GeSiC2 in P-4m2 | PBEsol | volume 11.1 Å³/atom
MnO8SnTa2 in C2/m, biaxially strained by +2.4% in the (100) plane | PET-OMat-S (machine-learned potential) | volume 15.5 Å³/atom
LaPt3Zn2 in Cmmm, uniaxially strained by +0.8% along [010] | PBEsol (remark: doubtful: the k-mesh, or the interpolation on it, may be too coarse) | density of states within about 0.2 eV of the Fermi level 0.527 states/eV per atom
Heusler MnRu2Si in Fm-3m, -1.5% biaxial strain in the (001) plane | PBEsol | magnetic moment 0.75 μB/atom
CrPSe4, free-standing 2D crystal, biaxial in-plane strain ε = +1.2% | PBEsol | ionization potential 5.25 eV
ordered CoGe0.5Si0.5 in P4/mmm, pressure: 8 GPa | PBE | volume 11.2 Å³/atom
HfSe2 in P21/c, -2% biaxial strain in the (100) plane | PET-OMAD-S (machine-learned potential) | energy relative to the unstrained cell 7.074 meV/atom | mean in-plane stress, positive in tension -2.619 GPa
In2PSb in P3m1 | PET-OMat-S (machine-learned potential) | lowest optical phonon at the zone centre (negative if imaginary) 36.52 cm⁻¹
pyrite-type SnO2 in Pa-3, +2% biaxial strain in the (111) plane | rigid-ion Morse (force field) | volume 11.4 Å³/atom [measured: unstrained SnO2 (P42/mnm): volume = 11.92 Å³/atom (diffraction)]
Ge3Si3N8 in P-6, +1.2% biaxial strain in the (0001) plane | PBE | volume 11.8 Å³/atom
layered perovskite F4K2Mg | GW (G₀W₀@PBE) | calculated band gap 10.49 eV
Cd3Ta in I4/mmm, pressure: 8 GPa | PBE | density of states within about 0.2 eV of the Fermi level 0.823 states/eV per atom | mean Fermi velocity 3.568 10⁵ m/s
MoNb in R-3m | PBEsol | formation energy 0.27 eV/atom
CHfSiSn in P3m1 | PBE | density of states within about 0.2 eV of the Fermi level 0.440 states/eV per atom
Pb2Se2SnTe in P3m1, pressure: 1.5 GPa | PBEsol (remark: doubtful: the gap is so narrow that the bands may be crossed or inverted) | calculated band gap 0.13 eV
ordered Sn0.2Si0.8C in R3m, biaxially strained by +0.5% in the (0001) plane | PBE | hole mass (harmonic mean over directions) 0.610 m_e | energy relative to the unstrained cell 0.839 meV/atom | mean in-plane stress, positive in tension 2.382 GPa
PtPdGeSi in Pm | PBEsol | lattice constant a 5.676 Å | lattice constant b 3.567 Å | lattice constant c 6.069 Å | density 10.87 g/cm³ | mean distance to the nearest neighbour 2.457 Å | β of the conventional cell 90.01 °
MoSSe in P-6m2, biaxially strained by +1% in the (0001) plane | PBE0 | calculated smallest direct gap 1.832 eV
CoTa in P-6m2 | PBEsol | volume 14.1 Å³/atom
cubic Laves phase CaPd2 | r²SCAN | melting point 1509 K | Poisson's ratio (Hill average) 0.330 | longitudinal speed of sound in a polycrystal 4.619 km/s | transverse speed of sound in a polycrystal 2.328 km/s | elastic Debye temperature 291.9 K [measured: melting point = 1573 K]
orthorhombic SiSe2 in Ibam | PBEsol+D3(BJ) (remark: doubtful: it relaxed to a cell whose proportions differ from the given one's by over 8%) | shear modulus (Hill average) 8.31 GPa | Young's modulus (Hill average) 22.01 GPa
AlAsGa3P2Sb in Amm2 | PBEsol (remark: doubtful) | hole mass (harmonic mean over directions) 0.289 m_e
B3N4Sc in Imm2 | r2SCAN+rVV10 | density 2.885 g/cm³ | mean distance to the nearest neighbour 1.520 Å | lattice constant a 2.651 Å | lattice constant b 11.33 Å | lattice constant c 5.113 Å | mean distance from the Sc site to its 3 nearest neighbours 1.848 Å
Sc2Ge2Se2S3 in P3m1, +1% biaxial strain in the (0001) plane, other dimensions held | r2SCAN+rVV10 | energy relative to the unstrained cell 1.926 meV/atom | mean in-plane stress, positive in tension 1.390 GPa
Mo2S3Se5W2 in Pm | GFN1-xTB (tight binding) | hole mass (harmonic mean over directions) 1.066 m_e
CO8Si3 in C2 | PBE | hole mass (harmonic mean over directions) 2.256 m_e
Cu2BiGaO4 in P-3m1 | MACE-MPA-0 (machine-learned potential) | bulk modulus 102 GPa
AlInPSb in P3m1, biaxially strained by -2.4% in the (10-10) plane | SevenNet-l3i5 (machine-learned potential) | volume 27.1 Å³/atom
CuGdInO4 in I4mm, pressure: 6 GPa | PBEsol | lattice constant a 3.796 Å | lattice constant c 11.27 Å | density 8.175 g/cm³ | mean distance to the nearest neighbour 2.064 Å | shortest distance from O to its first shell of neighbours 1.899 Å | longest distance from O to its first shell of neighbours 2.251 Å
MoO3 in Pm-3m | PBEsol | bulk modulus 224 GPa
CrSi in P63/mmc, spins alternating (11-20) planes | PBEsol | density of states within about 0.4 eV of the Fermi level 0.893 states/eV per atom | largest spin moment on one atom 1.237 μB
VNi12Ga3 in P4/mmm | PBE | lattice constant a 3.570 Å | lattice constant c 14.23 Å